Q: What does LDA give for AgCu₆In (space group P6̄m2)?
A: The formation energy from the elements is 0.1 eV/atom.

Task: estimate the HSE06 result for Te (space group P3₁21) (uniaxial [0001] strain of +1%, laterally clamped).
Answer: calculated band-gap energy 0.9 eV
As measured, unstrained Te (trigonal, P3121) has a band gap of 0.32 eV (quoted from earlier literature).

Task: estimate the AM05 result for Nb₃HfCN₃ (space group P4mm) (remark: doubtful: it includes the strain energy of another functional's geometry).
Answer: formation energy from the elements -1.1 eV/atom

Task: estimate the rev-vdW-DF2 result for CaYAuAg (space group F-43m).
Answer: volume per atom 23 A^3/atom

Task: estimate the HSE06 result for CdIn2PbAs4 (space group I-42m).
Answer: calculated band-gap energy 0.0 eV

Q: What does HSE06 give for TaNbC (space group Cm)?
A: The density of states within about 0.4 eV of the Fermi energy is 0.311 states/eV per atom, the VRH shear modulus G is 144.1 GPa, the Hill-averaged Young's modulus is 368.5 GPa, the maximum zone-centre phonon frequency ω_max of the modelled cell is 689.9 cm-1, the energy of mixing ΔE_mix (reference states: Nb₂C and Ta₂C, both in space group P3̄1m) is -3.453 meV per atom and the ν_VRH is 0.279.

Task: estimate the r2SCAN result for Nb₂Rh₄ZnHg (space group Cmmm).
Answer: formation energy from the elements -0.4 eV/atom

Task: estimate the LDA result for Mn₃Pt (space group P4mm) (remark: not the ground state).
Answer: volume per atom 11 A^3/atom
Experiment gives Mn3Pt (Pm-3m) a volume of 14.08 Å³/atom (diffraction).

Q: What does PBEsol give for In5AlP4As2 (space group P3m1) (+2.4% biaxial strain in the (0001) plane)?
A: The ΔE vs. the undeformed cell is 12.15 meV per atom and the direction-averaged in-plane stress σ_ip (positive for tension) is 3.086 GPa.

Task: estimate the r2SCAN+rVV10 result for HfPt₃S₈ (space group P3̄m1) (remark: doubtful: it includes the strain energy of another functional's geometry).
Answer: formation energy from the elements -0.9 eV/atom

Task: estimate the HSE06 result for Cd₄HgSe₅ (space group I4̄m2).
Answer: calculated band-gap energy 1.1 eV

Q: What does HSE06 give for Al₅B₂P₂As₅ (space group R3m)?
A: The m_e* is 0.26 mₑ.

Q: What does PBEsol give for Ga3Al2As3P2 (space group Cm) (+1.5% shear strain between [001] and [010])?
A: The calculated band-gap energy is 1.3 eV.

Task: estimate the mTASK result for CsKC₈N₆ (space group Cm) (remark: doubtful).
Answer: orientationally averaged effective hole mass (harmonic average) 6.524 mₑ

Q: What does MS-B86bl give for Mg3Sn3S2Se4 (space group P-3m1)?
A: The density of states within about 0.4 eV of the Fermi energy is 0.108 states/eV per atom.

Q: What does HSE06 give for La₂Ag₂Al (space group Immm) (cell parameters taken from Ca₂Ag₂Al)?
A: The lowest optical phonon frequency at Γ (imaginary shown as negative) is 65.04 cm-1.

Q: What does PET-OMAD-S (machine-learned potential) give for Hg₂Zn₄S₃Te₃ (space group P3m1)?
A: The formation energy from the elements is -0.4 eV/atom.

Q: What does r2SCAN+D3(BJ) give for SrCaS₂ (space group P4/mmm)?
A: The calculated band-gap energy is 2.8 eV.

Q: What does LDA give for NaYSSe (space group R3m)?
A: The volume per atom is 23 A^3/atom.

Q: What does LDA give for CaCuMnGe₂ (space group I4̄m2)?
A: The volume per atom is 16 A^3/atom.

Q: What does SevenNet-l3i5 (machine-learned potential) give for Ge3Si7 (space group Imm2)?
A: The volume per atom is 21 A^3/atom.

Q: What does r2SCAN give for Sr₃Ca₅N₄Se (space group Cm)?
A: The formation energy from the elements is -1.0 eV/atom.

Task: estimate the mTASK result for GeS₂ (space group P4₂/nmc) (sheared by +3.6% between the [100] and [001] axes).
Answer: calculated smallest valence-to-conduction band gap at the same k-point 2.784 eV

Task: estimate the PBEsol result for Ga₂Se₃ (space group I4₁md).
Answer: volume per atom 28 A^3/atom
In experiments on Ga2Se3 (Cc), the volume is 24.56 Å³/atom (diffraction).